Within vdW-DF2, the point defect F(O) (next to 4 Mg and 2 Zn) in Mg5ZnO6 in C2/m, no. 12 (1 in 12) is found to have a calculated largest spacing between adjacent energy levels near the Fermi level of 3.068 eV and a calculated E_gap (HOMO-LUMO) of 0.000 eV. MgHgTe2 in P-4m2 was studied in DFT-PBEsol, where its E_mix (ref. MgTe and HgTe, both F-43m) equals 12.56 meV per atom. Within r2SCAN+D3(BJ), AlCl3 in C2/m is found to have a cell parameter a of 5.927 Å, a unit-cell edge length b of 10.26 Å, a lattice parameter c of 6.146 Å, a calculated density of 2.496 g/cm^3, an average nearest-neighbor distance ⟨dNN⟩ of 2.321 Å and a β (conventional cell) of 108.3 deg. In experiments on it, a = 5.914, b = 10.234, c = 6.148 Å (diffraction structure refinement, on the paper's own axes) and the density is 2.44 g/cm³ (288 to 298 K). Within DFT-PBE, PtNi3Si8 in P4/mmm is found to have a DOS within ~0.4 eV of EF of 0.301 states/eV per atom. Within DFT-PBEsol, the GeSi3(1 0 0) surface in Pmn21, no. 31 (3.9 Å film, hydrogen-capped) is found to have a distance between the slab's top and bottom atomic planes, not counting H of 1.918 Å and a smallest separation between two non-hydrogen atoms of 2.339 Å. An ultrathin sheet of CrPSe4 in C2/m, no. 12 (1 layer) was studied in hybrid DFT (HSE06), where its calculated bandgap equals 1.2 eV. An ultrathin sheet of WMoS4 in Cm, no. 8 (2 layers) was studied in DFT-PBE (remark: doubtful), where its ionization potential equals 5.4 eV. Within PBE+D3(BJ), an ultrathin sheet of 1T-PtSSe (1 layer) (remark: doubtful) is found to have an electron affinity (EA) of 4.8 eV. The (10-10) surface of BaCa2F6 in P-3m1 (10.5 Å film) was studied in DFT-PBEsol, where its ionization potential equals 6.9 eV. Within PBE+D3(BJ), an ultrathin sheet of InGaS2 in R3m, no. 160 (1 layer) is found to have a calculated bandgap of 2.0 eV. ScPb2NbO6 in Amm2, no. 38 was studied in hybrid DFT (HSE06), where its calculated largest spacing between adjacent energy levels near the Fermi level equals 3.752 eV and its calculated E_gap (HOMO-LUMO) equals 3.752 eV. When ScPb2NbO6 (alloy, Pm-3m) is measured, the band gap is 3.2 eV (optical absorption edge). Within DFT-PBE, the (0001) surface of alpha-quartz GeO2 in P3221 (9.6 Å film) is found to have a calculated lowest direct bandgap of 3.547 eV. Experiment gives bulk GeO2 (hexagonal, quartz type, P3121) a band gap of 6.6 eV. The point defect v(W)^0 in WP in P-6m2, no. 187 (36-atom cell, W-rich) was studied in DFT-PBE, where its formation enthalpy equals 0.8 eV. Within r2SCANh, the point defect F(O) in LiNbO2 in P63/mmc, no. 194 (1 in 16) (remark: doubtful) is found to have a calculated largest spacing between adjacent energy levels near the Fermi level of 0.314 eV, a total spin magnetic moment of the cell of 0.500 μ_B and a maximum atom-resolved spin moment of 0.117 μ_B. The point defect v(Ir)^0 in LaIrSi3 in I4mm, no. 107 (25-atom cell) was studied in DFT (r2SCAN), where its avg. 1NN radial relaxation around the defect (+ outward, − inward) equals -0.018 Å and its largest displacement of a host atom equals 0.254 Å. The point defect Pd(Pt)^0 (site 1 of 4) in Pt3PdSi2 in Amm2, no. 38 (36-atom cell, from the pure elements) was studied in PET-MAD-S 1.6 (machine-learned potential), where its formation enthalpy equals -0.1 eV. Within rVV10, the point defect Sb(Te) (site 3 of 4) in WMoTe4 in P-3m1, no. 164 (1 in 24) is found to have a cell parameter a of 3.603 Å, a lattice parameter c of 28.23 Å, an average bond length at the dopant site (3 nearest neighbors) of 2.776 Å and a ΔV_atom/V_atom of -0.606 %. Within r2SCAN+SOC, the point defect v(Ga)^0 in B2 NiGa (32-atom cell) is found to have a DOS within ~0.4 eV of EF of 0.468 states/eV per atom. The point defect Te(S) in Ni2SeS in P3m1, no. 156 (1 in 9) was studied in MACE-MPA-0 (machine-learned potential), where its substitution energy equals 0.3 eV. Within PBE+D3(BJ), an ultrathin sheet of brucite MgH2O2 (1 layer) is found to have a CBM effective mass of 0.75 m0. Within DFT-PBEsol, ZnCdO2 in P4/mmm, no. 123 (remark: doubtful) is found to have a DOS within ~0.4 eV of EF of 0.046 states/eV per atom. Al5GaN4AsP in P3, no. 143 was studied in DFT (r2SCAN), where its highest phonon frequency at q = 0 for the cell used in the calculation equals 741.2 cm-1 and its E_mix (ref. Al5GaN4As2 and Al5GaN4P2, both P31m) equals -0.299 meV per atom. The point defect Te(Sb) (site 2 of 5) in Al6Sb5As in Pm, no. 6 (1 in 10) was studied in DFT-PBEsol, where its substitution energy equals 0.3 eV. the CrNi3(11-20) surface in P-6m2, no. 187 (7.4 Å film) was studied in MEAM (force field), where its surface energy per unit area equals 2.0 J m-2. A neutral Zr-on-Hf antisite in Hf2ZrSe6 in C2/m (27-atom cell, from the pure elements) was studied in r2SCAN+rVV10 (remark: doubtful: it includes the strain energy of another functional's geometry), where its formation enthalpy equals -0.1 eV. Within DFT (LDA), a (110)-oriented film of HfC (about 10 Å thick) is found to have a cell parameter a of 3.238 Å, a unit-cell edge length b of 4.579 Å, an average nearest-neighbor distance ⟨dNN⟩ of 2.200 Å and a thickness t measured between outermost atomic centres of 7.927 Å. Within hybrid DFT (HSE06), an ultrathin sheet of BiSbSe3 in R3m, no. 160 (1 layer) (remark: doubtful) is found to have an ionization potential of 6.1 eV. An ultrathin sheet of 3R-WS2 (2 layers) was studied in DFT (LDA) (remark: doubtful), where its ionization potential equals 5.5 eV. Experimentally, WS2 (R3m) has an ionisation energy of 5.74 eV (film, 1 layer). Within MS2, the point defect Hf(Li)^0 in Li2HfF6 in P-31m, no. 162 (27-atom cell) is found to have a total spin magnetic moment of the cell of 1 μ_B and a maximum atom-resolved spin moment of 0.343 μ_B. Within HSE06@PBE, the (001) surface of LuNbO4 in P2/c (10.4 Å film) is found to have an electron affinity (EA) of 3.1 eV. Within PBE+D3(BJ), the AgInSe2(11-20) surface in P3m1, no. 156 (8.6 Å film) (remark: doubtful: it includes the strain energy of another functional's geometry) is found to have a surface energy per unit area of 0.3 J m-2. the GeSiO4(0 1 0) surface in Cmmm, no. 65 (12.3 Å film) was studied in DFT-PBEsol, where its surface energy per unit area equals 1.1 J m-2.